open-framework silicon (Si24), -0.75% biaxial strain parallel to (001) by PET-OMat-S (machine-learned potential) → elastic strain energy 1.426 meV atom⁻¹, average in-plane stress (tensile positive) -1.391 GPa
hexagonal Ge₂Bi₂Te₅, -0.5% biaxial strain parallel to (0001) by rev-vdW-DF2 → V/N 31 Å³ per atom
CuAu-type NiPt by SevenNet-0 (machine-learned potential) → bulk modulus B 238 GPa
Sn3SiO8 [C2] by DFT (PBEsol) → average distance from the Sn site to its 4 nearest neighbors 2.054 Å
Cu₆In₃Al₂GaO₁₂ [P-31m], -1% biaxial strain parallel to (0001) by DFT (PBE) → length of lattice vector a 5.368 Å, lattice parameter c 11.70 Å, calculated density 5.921 g/cm^3, average nearest-neighbor distance ⟨dNN⟩ 1.918 Å, shortest Al–neighbor distance in the first coordination shell 1.994 Å, longest Al–X distance (X = first-shell neighbor) 1.994 Å
WMn [Cmmm] by MACE-MPA-0 (machine-learned potential) → formation energy per atom 0.1 eV per atom
MgZnO₂ [Fd-3m] by DFT-LDA (remark: doubtful: it includes the strain energy of another functional's geometry) → configurational energy (R-3m ordering taken as zero) 0.371 meV atom⁻¹
Ni₄FeRu₃ [R-3m], pressure: 7.5 GPa by DFT (PBE) → density of states within about 0.2 eV of the Fermi energy 1.442 states/eV per atom, spin polarisation in the vicinity of the Fermi level -12.08 %, largest on-site spin moment 2.382 Bohr magnetons
InGaAl₂N₄ [I-4], uniaxially strained by +2.4% along [100], zero transverse strain by PBE0@PBE → calculated band gap 3.9 eV
LiBe₂SiGe [P4/nmm] by PET-OMAD-S (machine-learned potential) → bulk modulus B 74 GPa
Na9Sn4 [Cmcm], +1% biaxial strain in the (001) plane by DFT (PBEsol) → density of states within about 0.4 eV of the Fermi energy 0.284 states/eV per atom, elastic strain energy 0.938 meV atom⁻¹, average in-plane stress (tensile positive) 0.533 GPa
diamond cubic tin by PBEsol+D3(BJ) → V/N 34 Å³ per atom [experiment: volume = 34.19 Å³/atom (diffraction)]
half-Heusler MnPtSb by DFT (PBE) → formation energy per atom -0.4 eV per atom
β-TaNO [P2₁/c], under uniaxial strain of -2.4% in the [001] direction by DFT (PBE) → minimum optical phonon frequency ω_min at the Γ point (imaginary modes negative) 124.9 cm^-1
GeIn₃SbSe₇ [P3m1] by PBE0@PBE → calculated minimum direct energy gap 1.404 eV
LiNa₂H₆ [P-62m] by DFT (PBEsol) → V/N 10 Å³ per atom
MoNbCN [Pm], on the lattice of TaNbCN by DFT (r2SCAN) → average nearest-neighbor distance ⟨dNN⟩ 2.001 Å, average distance from the Mo site to its 4 nearest neighbors 2.064 Å
h-BN [P63/mmc], -1.5% biaxial strain in the (0001) plane by SCAN (remark: doubtful) → mh* (harmonic average over directions) 0.938 mₑ
zinc tin nitride [Pm] by DFT (PBE) → calculated density 6.257 g/cm^3, average nearest-neighbor distance ⟨dNN⟩ 2.046 Å, length of lattice vector a 5.552 Å, length of lattice vector b 6.855 Å, lattice parameter c 5.915 Å, lattice angle β of the conventional cell 90.04 °
HfSi₃C₄ [P3m1] by DFT (PBE) → effective mass of electrons 0.45 mₑ
Hg₆SSe₂Te₃ [P3m1] by rev-vdW-DF2 → formation energy per atom -0.1 eV per atom
TiSiO4 [Cmmm], on the lattice of SnSiO4 by PBEsol0 → calculated band gap 3.3 eV
tetragonal zirconia, +3.6% biaxial strain parallel to (001) by optB88-vdW → V/N 12 Å³ per atom [experiment: unstrained ZrO2 (P42/nmc): volume = 11.16 Å³/atom (diffraction)]
cubic barium titanate [Pm-3m], +1.2% biaxial strain parallel to (001) by DFT (r2SCAN) → calculated density 5.968 g/cm^3, average nearest-neighbor distance ⟨dNN⟩ 2.168 Å, shortest Ba–neighbor distance in the first coordination shell 2.832 Å, longest Ba–X distance (X = first-shell neighbor) 2.861 Å, strain perpendicular to the (001) plane -0.831 % [experiment: unstrained BaTiO3 (cubic, Pm-3m): density = 6.017 g/cm³ (above 393 K)]